Calculated properties

[GFN1-xTB (tight binding)] ordered Ge₀.₂₅Si₀.₇₅ (Pmma, No. 51), ε_[100] = +2%, uniaxial: mean atomic volume = 23 Å^3/atom
[PET-MAD-S 1.6 (machine-learned potential)] Hg5S3Se2 (R3m): mean atomic volume = 28 Å^3/atom
[PET-MAD-S 1.6 (machine-learned potential)] Ag₄Zn₂InGa (Cmmm, No. 65), ε_[001] = +0.75%, uniaxial: mean atomic volume = 17 Å^3/atom
[PBEsol] HfIr₂Si₂ (I4/mmm, No. 139): mean atomic volume = 15 Å^3/atom
[MACE-MPA-0 (machine-learned potential)] Ti4Al3 (P6/mmm): mean atomic volume = 16 Å^3/atom
[WC] Ba₂AsCl (P4/mmm, No. 123): mean atomic volume = 34 Å^3/atom
[r²SCAN+D3(BJ)] PS₂ (C2, No. 5): mean atomic volume = 23 Å^3/atom
[r²SCAN] ordered SrSe₀.₅Te₀.₅ (P4/mmm, No. 123): mean atomic volume = 34 Å^3/atom
[PBEsol] Ba₂ReH₇ (Cm, No. 8): mean atomic volume = 14 Å^3/atom
[SevenNet-0 (machine-learned potential)] LaNb₂Ru₃ (P4/mmm, No. 123), ε_biax = +1.6% in the (100) plane: mean atomic volume = 18 Å^3/atom
[TPSS] Al₃N₂Sb (P3m1, No. 156): mean atomic volume = 15 Å^3/atom
[Stillinger-Weber (force field)] CdZnHg₂STe₃ (Amm2, No. 38): mean atomic volume = 30 Å^3/atom
[TM] MgScNO (P4/mmm, No. 123), P = 6 GPa: mean atomic volume = 10 Å^3/atom
[MACE-MPA-0+D3(BJ) (machine-learned potential)] CdAlSbS (R3m, No. 160): mean atomic volume = 27 Å^3/atom
[r²SCAN] Ta₅Cu (Cmmm, No. 65): mean atomic volume = 17 Å^3/atom
[SG4] SnGe2C (R3m): mean atomic volume = 19 Å^3/atom
[MACE-MPA-0 (machine-learned potential)] ZnCN₂ (I-42d, No. 122), P = 4 GPa: mean atomic volume = 13 Å^3/atom; vs experiment: ZnCN2 (I-42d) at ambient pressure: volume = 13.16 Å³/atom (293 K, diffraction)
[r²SCAN-L] Cd2AsBr (I-42d): mean atomic volume = 32 Å^3/atom
[rev-vdW-DF2] SnI₂ (R-3m, No. 166): mean atomic volume = 41 Å^3/atom
[PBEsol] SmIrPt (Imma, No. 74): mean atomic volume = 18 Å^3/atom
[MACE-MPA-0 (machine-learned potential)] KLiTe (P4/nmm): mean atomic volume = 30 Å^3/atom; vs experiment: volume = 30.12 Å³/atom (diffraction)
[GAM] In4N2PSb (P3m1), -2% biaxial strain in the (0001) plane: mean atomic volume = 23 Å^3/atom
[vdW-DF-C09] RhPt₃Zn₄ (P4/mmm, No. 123): mean atomic volume = 14 Å^3/atom
[PBEsol] Ga₂BAlN₃P (Pm, No. 6): mean atomic volume = 11 Å^3/atom
[r²SCAN+D3(BJ)] Nb₄Si₃GeSe₄ (I-42m, No. 121): mean atomic volume = 18 Å^3/atom
[GFN1-xTB (tight binding)] InGa₂Al₃As₆ (P3m1, No. 156): mean atomic volume = 23 Å^3/atom
[TM] AlNbO₄ (Pnc2, No. 30), ε_[100] = +1.6%, uniaxial: mean atomic volume = 10 Å^3/atom
[PET-MAD-S 1.6 (machine-learned potential)] Ta₂NbSb (P4₂/mmc, No. 131): mean atomic volume = 18 Å^3/atom
[PBEsol] CaGa₂S₂Se₂ (Cccm, No. 66): mean atomic volume = 23 Å^3/atom
[PBEsol] Pt₂CuAl₆ (P-3m1, No. 164): mean atomic volume = 17 Å^3/atom
[r²SCAN] RbCl2F (P4/mmm): mean atomic volume = 27 Å^3/atom
[PBEsol] LiCd₂AlSe₄ (I-42m, No. 121): mean atomic volume = 25 Å^3/atom